Simulation summary

BaGe4O9 (P-6c2) by HSE06 => calculated E$_{g}$^dir 5.05 eV, calculated band-gap energy (incl. SOC) 4.92 eV
ZnAlAsS (Pmn21) by HSE06 => calculated E$_{g}$^dir 2.52 eV, calculated band-gap energy (incl. SOC) 2.49 eV
Na$_{3}$Al$_{2}$V$_{3}$O$_{12}$ (Ia-3d) by PBEsol => calculated E$_{g}$^dir 3.35 eV
Bi$_{3}$Sb$_{3}$F$_{22}$ (P1) by HSEsol => calculated E$_{g}$^dir 5.28 eV, calculated band-gap energy (incl. SOC) 4.93 eV, ρ 4.92 g cm⁻³, signed distance to the hull of all other phases (positive above) -13 meV atom⁻¹
SrFe$_{3}$(PO$_{4}$)$_{3}$ (Imma) by r²SCAN+U => calculated E$_{g}$^dir 0.90 eV
InAs3O9 (P63/m) by r2SCAN => calculated E$_{g}$^dir 3.57 eV
olivine-type LiScSiO$_{4}$ by HSE06 => calculated E$_{g}$^dir 6.66 eV, ρ 3.20 g cm⁻³, signed distance to the hull of all other phases (positive above) -12 meV atom⁻¹
SrIn$_{2}$Se$_{4}$ (Pnma) by HSE06 => calculated E$_{g}$^dir 1.43 eV, calculated band-gap energy (incl. SOC) 1.28 eV
Mg$_{4}$V$_{2}$O$_{9}$ (P-3c1) by HSE06 => calculated E$_{g}$^dir 3.56 eV
Pb$_{2}$PoO$_{6}$ (P-31m) by HSE06 => calculated E$_{g}$^dir 2.22 eV, calculated band-gap energy (incl. SOC) 1.44 eV
Cs$_{7}$InAs$_{8}$S$_{16}$ (P1) by HSE06 => calculated E$_{g}$^dir 2.48 eV
Sr$_{6}$Mn$_{2}$TiGe$_{3}$O$_{18}$ (P3m1) by HSE06 => calculated E$_{g}$^dir 2.75 eV
CsGaSe$_{2}$ (C2/c) by HSE06 => calculated E$_{g}$^dir 3.49 eV, calculated band-gap energy (incl. SOC) 3.46 eV, ρ 4.16 g cm⁻³, signed distance to the hull of all other phases (positive above) -43 meV atom⁻¹
Sc$_{4}$RuBr$_{6}$ (Pbam) by r²SCAN+rVV10 => calculated E$_{g}$^dir 0.45 eV
ordered Ga$_{0.5}$Al$_{1.5}$O$_{3}$ (Ia-3) by HSE06 => calculated E$_{g}$^dir 6.36 eV [measured: Ga0.5Al1.5O3 (alloy, R-3c): band gap = 7.88 eV (film, XPS energy-loss onset)]
Ba$_{2}$TaAs$_{3}$ (Pnma) by HSE06 => calculated E$_{g}$^dir 1.46 eV